## monoclinic Rb2UCl5F [Cm]
HSE results
maximum magnitude of the atomic-sphere moment μ(U): 1.60 Bohr magnetons

## Na5Ce3Te8 [R-3m]
HSE results
maximum magnitude of the atomic-sphere moment μ(Ce): 1.00 Bohr magnetons
maximum magnitude of the atomic-sphere moment μ(Te): 0.22 Bohr magnetons

## tetragonal Ag2FeI4 [I-42m]
HSE results
maximum magnitude of the atomic-sphere moment μ(Fe): 3.60 Bohr magnetons

## monoclinic MgZn4Co6O16 [Cm]
HSE results
maximum magnitude of the atomic-sphere moment μ(Co): 0.99 Bohr magnetons
maximum magnitude of the atomic-sphere moment μ(O): 0.22 Bohr magnetons

## trigonal RbCaMn2Br8 [P-3]
HSE results
maximum magnitude of the atomic-sphere moment μ(Mn): 4.29 Bohr magnetons
maximum magnitude of the atomic-sphere moment μ(Br): 0.10 Bohr magnetons

## tetragonal BiFeO3
HSE results
maximum magnitude of the atomic-sphere moment μ(Fe): 3.77 Bohr magnetons
maximum magnitude of the atomic-sphere moment μ(O): 0.24 Bohr magnetons
experiment: BiFeO3 (R3c): ordered moment = 3.9 μB (for Fe, give or take 0.2, including the spin that spreads onto neighbouring oxygen, at 5 K, by inelastic neutron scattering, on a single crystal)

## monoclinic SrFe2O4 [P2_1/c]
HSE results
maximum magnitude of the atomic-sphere moment μ(Fe): 3.73 Bohr magnetons

## monoclinic Na3AuIn3O8 [C2/m]
HSE results
maximum magnitude of the atomic-sphere moment μ(Au): 0.31 Bohr magnetons
maximum magnitude of the atomic-sphere moment μ(O): 0.28 Bohr magnetons